Computed values

At the PBEsol+SOC level, Sn2AuNi5 (space group #38) (under uniaxial strain of -4.5% in the [010] direction, other dimensions fixed) shows a density of states within about 0.2 eV of the Fermi energy of 0.516 states/eV per atom.
According to SevenNet-0 (machine-learned potential), HfAl2SrO6 (space group #44) has a cell volume per atom of 10.5 Å3/atom.
According to PET-MAD-S 1.6 (machine-learned potential), Al3Ba3SiGe2 (space group #155) (biaxially strained by +3% in the (0001) plane) has an energy difference ΔE with respect to the unstrained lattice of 18.25 meV per atom and a mean in-plane stress σ_∥ (positive = tensile) of 3.136 GPa.
At the PBE0@PBE level, YNbO4 (yttrium niobate) (space group #65) (under an applied pressure of 5 GPa) shows a computed electronic band gap of 5.02 eV. Measurements on YNbO4 (C2/c) at ambient pressure find a band gap of 4.1 eV.
At the rev-vdW-DF2 level, orthorhombic GeS (space group Pnma) shows a cell volume per atom of 20.9 Å3/atom. When GeS (Pnma) is measured, the volume is 20.54 Å³/atom (diffraction).
At the SevenNet-0 (machine-learned potential) level, a sheet of PtSe shows a wavenumber of the lowest-lying optical phonon at the Brillouin zone centre (negative if imaginary) of 64.21 cm^-1.
According to DFT-PBE, HfCo6Ge6 (space group P6/mmm) (-2.4% biaxial strain in the (0001) plane) has a density of states within about 0.4 eV of the Fermi energy of 0.653 states/eV per atom.
At the DFT-PBEsol level, LiBSiO4 (space group #82) shows an E_form of -2.65 eV atom⁻¹.